InVO4 (P-1) by HSE06 → calculated energy band gap 3.69 eV
KLaTe2 (R-3m) by r2SCAN → calculated energy band gap 2.00 eV
BeGeN2 (Pna21) by an optimally tuned hybrid with spin-orbit coupling → calculated energy band gap 5.55 eV [observed: BeGeN2 (Pmc21): band gap = 4.9 eV (powder, diffuse reflectance)]
W56Mo8O (Cm), spin polarization neglected by r2SCAN → calculated energy band gap 0.00 eV
CoGa35N36 (P3m1) by r²SCANh → calculated energy band gap 1.95 eV
Ga24RuB7N32 (P1) by HSE06 → calculated energy band gap 2.42 eV
Zr2NiAs (P21/m) by r2SCAN → calculated energy band gap 0.00 eV
Ti7VS24 (Cm) by r²SCAN+rVV10 → calculated energy band gap 0.55 eV
pyrochlore La2Ti2O7 by r2SCAN → calculated energy band gap 3.27 eV [observed: La2Ti2O7 (layered perovskite, P21): band gap = 4.05 eV (powder, UV-Vis diffuse reflectance)]
BiAuO2 (R-3m) by DD-RSH-CAM with spin-orbit coupling → calculated energy band gap 1.66 eV
MgHgS2 (P-4m2) by DD-r²SCANH with spin-orbit coupling → calculated energy band gap 2.56 eV
ordered Mg0.5Hg0.5Te0.5Se0.5 (R3m) by HSE06 → calculated energy band gap 1.04 eV